Simulation summary

Task: estimate the B3LYP result for Ge2Sb4SeTe7 (Pm) (+1.12% shear strain between [010] and [001]) (remark: doubtful).
Answer: calculated smallest valence-to-conduction band gap at the same k-point 0.834 eV

Task: estimate the HSE06 result for CsKMgPb (Amm2) (remark: doubtful: the gap is so narrow that the bands may be crossed or inverted).
Answer: calculated smallest valence-to-conduction band gap at the same k-point 0.294 eV

Task: estimate the evGW@r2SCAN result for Mg2PbZnTe4 (Cm).
Answer: calculated smallest valence-to-conduction band gap at the same k-point 2.405 eV

Task: estimate the M06-HF result for C18H12Br4 (P-1).
Answer: calculated smallest valence-to-conduction band gap at the same k-point 6.739 eV

Task: estimate the HSE06 result for BaSrGeAs2 (P21) (+1.5% biaxial strain in the (001) plane).
Answer: calculated smallest valence-to-conduction band gap at the same k-point 1.278 eV

Task: estimate the HSE06 result for In3Ga3P2As4 (P3m1) (biaxially strained by +2.4% in the (11-20) plane).
Answer: calculated smallest valence-to-conduction band gap at the same k-point 0.429 eV

Q: What does HSE06 give for MgLi2PbS4 (I-42m)?
A: The calculated smallest valence-to-conduction band gap at the same k-point is 2.351 eV and the hole effective mass mh* harmonically averaged over directions is 0.698 m0.

Task: estimate the HSE06 result for In6N5As (P31m) (-2.4% axial strain along [11-20] at fixed cross-section).
Answer: calculated smallest valence-to-conduction band gap at the same k-point 0.356 eV

Task: estimate the LDA result for C10H6S2 (P-1) (pressurized to 3 GPa).
Answer: calculated smallest valence-to-conduction band gap at the same k-point 2.006 eV

Task: estimate the LDA result for CH4N2Se (P-421m) (+2% biaxial strain in the (001) plane).
Answer: calculated smallest valence-to-conduction band gap at the same k-point 3.457 eV

Q: What does B3LYP give for AgSc2AlO5 (P3m1)?
A: The calculated smallest valence-to-conduction band gap at the same k-point is 1.919 eV and the median of the optical transition energies is 9.191 eV.

Q: What does TPSS give for SnS2 (R-3m)?
A: The calculated smallest valence-to-conduction band gap at the same k-point is 1.789 eV.
Measurements on SnS2 (CdI2 type, P-3m1) find a smallest direct gap of 2.88 eV (single crystal, forbidden direct transitions, optical absorption).

Task: estimate the HISS result for MgZnSn2Sb4 (I-4).
Answer: calculated smallest valence-to-conduction band gap at the same k-point 1.057 eV

Q: What does HISS+SOC give for Rb2TiWN4 (I-4) (biaxially strained by -1% in the (001) plane)?
A: The calculated smallest valence-to-conduction band gap at the same k-point is 3.385 eV, the hole effective mass mh* harmonically averaged over directions is 0.665 m0, the strain energy is 1.174 meV atom⁻¹ and the average in-plane stress (tensile positive) is -1.041 GPa.

Task: estimate the HSE06 result for Cs2HfO3 (Cmcm).
Answer: calculated smallest valence-to-conduction band gap at the same k-point 5.477 eV

Task: estimate the B1WC result for GaAlSb2 (Pmm2).
Answer: calculated smallest valence-to-conduction band gap at the same k-point 1.265 eV

Task: estimate the HSE06+D3 result for Mg2Al2Se5 (P-3m1) (at 1 GPa).
Answer: calculated smallest valence-to-conduction band gap at the same k-point 2.277 eV and hole effective mass mh* harmonically averaged over directions 0.648 m0

Task: estimate the HSEsol result for Ga5P3As2 (C2).
Answer: calculated smallest valence-to-conduction band gap at the same k-point 2.109 eV and median of the optical transition energies 5.010 eV
Measurements on GaP0.6As0.4 (alloy, F-43m) find a smallest direct gap of 2.16 eV (polycrystal, 1e+17 carriers per cm³, 300 K, electroreflectance).

Task: estimate the r2SCAN0 result for Ga4AlBAs6 (P3m1).
Answer: calculated smallest valence-to-conduction band gap at the same k-point 1.529 eV

Q: What does HSE06 give for Na2LiGaF6 (Fm-3m)?
A: The calculated smallest valence-to-conduction band gap at the same k-point is 8.266 eV.

Task: estimate the rVV10 result for C6H6BrN (P21/m).
Answer: calculated smallest valence-to-conduction band gap at the same k-point 3.619 eV

Task: estimate the HSE06 result for Li2BaSnSTeSe2 (Cm).
Answer: calculated smallest valence-to-conduction band gap at the same k-point 2.309 eV

Task: estimate the HSE06 result for Ga5Al2Sb7 (I-4m2).
Answer: calculated smallest valence-to-conduction band gap at the same k-point 1.052 eV

Q: What does rVV10 give for CsSbTe2 (R3m) (shear strain of +2.4% between the [0001] and [11-20] directions)?
A: The calculated smallest valence-to-conduction band gap at the same k-point is 1.131 eV.

Task: estimate the r2SCAN+D3(BJ) result for Bi2STe2 (P2/m).
Answer: calculated smallest valence-to-conduction band gap at the same k-point 0.861 eV
Experimentally, Bi2STe2 (R-3m) has a band gap of 0.22 eV (polycrystal, from the Seebeck coefficient against temperature).

Q: What does LAK give for In2ZrI6 (R-3)?
A: The calculated smallest valence-to-conduction band gap at the same k-point is 1.652 eV.

Q: What does HSE06+D3 give for CSe2 (P42/mnm) (pressurized to 2 GPa)?
A: The calculated smallest valence-to-conduction band gap at the same k-point is 2.582 eV.

Q: What does HSE06 give for RuFeP4 (P2/m) (biaxially strained by +2% in the (001) plane)?
A: The calculated smallest valence-to-conduction band gap at the same k-point is 1.546 eV, the hole effective mass mh* harmonically averaged over directions is 0.350 m0, the strain energy is 15.99 meV atom⁻¹ and the average in-plane stress (tensile positive) is 9.474 GPa.

Task: estimate the DD-RSH-CAM result for AgAlTe2 (Pna21).
Answer: calculated smallest valence-to-conduction band gap at the same k-point 2.431 eV
Experimentally, AgAlTe2 (I-42d) has a band gap of 2.35 eV.

Task: estimate the evGW0@r2SCAN result for InAl3BAs5 (Cm).
Answer: calculated smallest valence-to-conduction band gap at the same k-point 1.614 eV

Task: estimate the HSE06 result for Sr3IrC3P2N (Pm).
Answer: calculated smallest valence-to-conduction band gap at the same k-point 0.938 eV and hole effective mass mh* harmonically averaged over directions 0.592 m0

Q: What does HSE06+D3 give for C6Br6 (P21/c) (biaxially strained by +1.5% in the (100) plane)?
A: The calculated smallest valence-to-conduction band gap at the same k-point is 3.684 eV, the hole effective mass mh* harmonically averaged over directions is 2.329 m0, the strain energy is 0.137 meV atom⁻¹ and the average in-plane stress (tensile positive) is 0.114 GPa.